| Compound | Symmetry | experiment | Functional | K0 [GPa] |
|---|---|---|---|---|
| PtSb2(PO4)2(P2O7)2 | R-3 | - | r²SCAN+rVV10 | 63 |
| Y2ScIrS6 | P21/c | - | r2SCAN meta-GGA | 96 |
| chromium diboride (CrB2) | I41/amd | CrB2 (P6/mmm): bulk modulus = 240.2 GPa (single crystal, 300 K, rectangular parallelepiped resonance) | r2SCAN meta-GGA | 260 |
| Ca2Zr4Ru3O2 | I4/mmm | - | r2SCAN meta-GGA | 149 |
| Na2Ca6Mn8H3Si15BO45 | P1 | - | r²SCAN+U | 93 |
| L12 VRh3 | - | - | r2SCAN meta-GGA | 280 |
| Ga2AlP3 | Cmc21 | - | r2SCAN meta-GGA | 88 |
| Ta2Mo2GaB4 | Immm | - | r2SCAN meta-GGA | 266 |
| TiVSbO6 | Pca21 | - | r²SCAN+U | 211 |
| Mg2HfTi2CN4 | R3m | - | DFT (PBEsol) | 212 |
| L12 Cu3Al | - | - | r2SCAN meta-GGA | 152 |
| UO2(OH)2 | Pbca | - | r²SCAN+rVV10 | 41 |
| W2MoSe3S3 | Cmc21 | - | r²SCAN+rVV10 | 56 |
| Ti12Al4C9 | C2/m | - | r2SCAN meta-GGA | 186 |
| MgPdO3 | R-3 | - | r²SCAN+rVV10 | 176 |
| Ba4AcIn2SnO10 | P4/mmm | - | DFT (PBEsol) | 97 |
| CaTa2Ru3 | P4/mmm | - | r2SCAN meta-GGA | 152 |
| Rb3W2O8 | P2/c | - | r2SCAN meta-GGA | 25 |
| CuInSiS4 | Cmcm | - | r²SCAN+rVV10 | 85 |
| Os2ZnGa2 | I4/mmm | - | r2SCAN meta-GGA | 205 |
| MgHfGe3O9 | R-3 | - | r2SCAN meta-GGA | 219 |
| LiSiSe2 | P2/c | - | r²SCAN+rVV10 | 27 |
| LiInZr2S6 | I41/amd | - | r²SCAN+rVV10 | 53 |
| LiPd2ScSe2 | I-42d | - | r2SCAN meta-GGA | 82 |